Simulation summary

corundum-type Mg$_4$O$_9$Ta$_2$ by r2SCAN => formation energy -3.09 eV/atom
AgRb$_2$S$_4$V (Fddd) by PBE+D3 => formation energy -0.96 eV/atom
tetragonal lanthanum dicarbide by revTPSS => formation energy -0.28 eV/atom [lab value: formation enthalpy = -17 kcal/mol (298 K)]
B$_{21}$W$_5$ (P6$_3$/m) by PBE => formation energy -0.23 eV/atom
trinickel boride (Pnma) by r2SCAN => formation energy -0.24 eV/atom [lab value: formation enthalpy = -88.9 kJ/mol (orthorhombic, 298 K)]
RbCoF3 (Pm-3m) by optB86b-vdW => formation energy -2.31 eV/atom
hexagonal tantalum diboride by optB88-vdW => formation energy -0.60 eV/atom [lab value: formation enthalpy = -209.3 kJ/mol (298 K)]
β-potassium hexafluoroaluminate by rVV10 => formation energy -3.33 eV/atom [lab value: K3AlF6 (I41/a): formation enthalpy = -795 kcal/mol (298 K)]
Sr-åkermanite (Sr2MgSi2O7) (P-421m) by BLYP => formation energy -3.12 eV/atom [lab value: formation enthalpy = -921.74 kcal/mol (298 K)]
ureyite (CrNaO$_6$Si$_2$) by PBE0 => formation energy -2.67 eV/atom
indium hydroxide (R-3) by RPBE => formation energy -1.11 eV/atom [lab value: In(OH)3 (Im-3): formation enthalpy = -895.4 kJ/mol (298 K)]
FeO$_4$V$_2$ (Fd-3m) by HSEsol => formation energy -2.47 eV/atom
B2 IrY (Pm-3m) by r2SCAN => formation energy -0.86 eV/atom [lab value: formation enthalpy = -132 kJ/mol, or -0.683 eV/atom (powder, direct synthesis calorimetry at 1473 K)]
YCrO4 (I41/amd) by SCAN => formation energy -2.86 eV/atom
rutile-type manganese(II) fluoride by BEEF-vdW, with its ensemble's spread => formation energy -2.63 eV/atom [lab value: formation enthalpy = -803 kJ/mol (298 K)]
TaFe2 (P63/mmc) by r2SCANh => formation energy -0.02 eV/atom [lab value: formation enthalpy = -13.8 kcal/mol (298 K)]